First-principles data

| Compound | Symmetry | System | Method | Remark | Result | measured |
|---|---|---|---|---|---|---|
| C₄H₄GaI₃N₂ | P-1 | -3.6% biaxial strain in the (010) plane | rVV10 | - | volume 18.0 Å³ per atom | unstrained C4H4GaI3N2 (P-1): volume 19.56 Å³/atom (123 K, diffraction) |
| C₁₆H₄F₆P₂Se₂ | P-1 | at 3 GPa | optB88-vdW | - | calculated band gap 1.15 eV | - |
| inverse Heusler CoMn₂Si | - | - | DFT (r2SCAN) | - | density of states within about 0.2 eV of the Fermi level 0.983 states/eV per atom; mean Fermi velocity 2.900 10⁵ m/s; spin polarisation near the Fermi level -63.02 %; largest spin moment on one atom 3.234 μB | - |
| WCuPb₂O₆ | C2/m | - | DFT (PBEsol) | - | magnetic moment 0.10 μB per atom | - |
| Pt4Cu3 | I4/mmm | - | optPBE-vdW | - | density of states within about 0.2 eV of the Fermi level 1.073 states/eV per atom | - |
| GaMn₆Ge | P-6m2 | - | DFT (PBEsol) | - | calculated band gap 0.00 eV | - |
| Ir₄La₂GeSi₃ | P-4m2 | -2.4% biaxial strain in the (001) plane | N12 | doubtful | density of states within about 0.2 eV of the Fermi level 0.614 states/eV per atom | - |
| Hf₃SSe₃Te₂ | P3m1 | - | HSE06+D3(BJ) | doubtful: it includes the strain energy of another functional's geometry | formation energy -1.38 eV per atom | - |
| Al₃Cu₃Ir₂ | P3m1 | - | DFT (r2SCAN) | - | lattice constant a 4.162 Å; lattice constant c 7.628 Å; density 9.520 g/cm³; mean distance to the nearest neighbour 2.469 Å; shortest distance from Ir to its first shell of neighbours 2.406 Å; longest distance from Ir to its first shell of neighbours 2.777 Å | - |
| AgSr₂LiP₂ | P-6m2 | on the lattice of LiBa2AgP2 | AM05 | - | shear modulus (Hill average) 27.06 GPa; Young's modulus (Hill average) 63.48 GPa; elastic constant C11 85.69 GPa; elastic constant C12 23.08 GPa; elastic constant C13 6.95 GPa | - |
| magnesium metagermanate ilmenite | - | - | DFT (PBEsol) | - | electron effective mass 0.33 electron masses | - |
| Ga₄Mn | Im-3m | -1% biaxial strain in the (110) plane | DFT (r2SCAN) | not the ground state | volume 16.8 Å³ per atom | - |
| BaEu4Y4 | I4/mmm | - | DFT (PBEsol) | - | bulk modulus 25 GPa | - |
| Fe2Al3 | P-3m1 | - | hybrid DFT (HSE06) | not the ground state | calculated band gap 0.00 eV | - |
| Zn₂HgCdTe₄ | Pm | -2.4% biaxial strain in the (001) plane | hybrid DFT (HSE06) | - | longest distance from Te to its first shell of neighbours 2.794 Å; strain normal to the (001) plane 2.192 % | - |
| C₈H₂₀AsLiO₄ | C2/c | at 9 GPa | r²SCAN+rVV10 | - | largest spin moment on one atom 0.760 μB | - |